Simulation summary

DFT (r2SCAN) predicts that a neutral N vacancy in Nb3Cr3N in Fd-3m has a vacancy-induced change in total magnetic moment of -0.14 μ_B.

DFT (r2SCAN) predicts that the (11-24) surface of CdPdAs4O12 in P-31m has a γ$_{surf}$ of 1.0 J/m².

DFT (r2SCAN) predicts that Al$_{2}$NiZr$_{6}$ in #189 has a ρ$_{calc}$ of 6.00 g/cm³, a decomposition energy (negative if stable) of 6 meV per atom, a crystal binding energy relative to isolated atoms of 5.48 eV atom⁻¹ and a density of states at the Fermi level of 1.10 per eV per atom.

DD-r2SCANH with spin-orbit coupling predicts that NbYBa$_{2}$O$_{6}$ in #225 has a theoretical band gap of 5.4 eV. Experimentally, it has a band gap of 3.8 eV (powder, diffuse reflectance).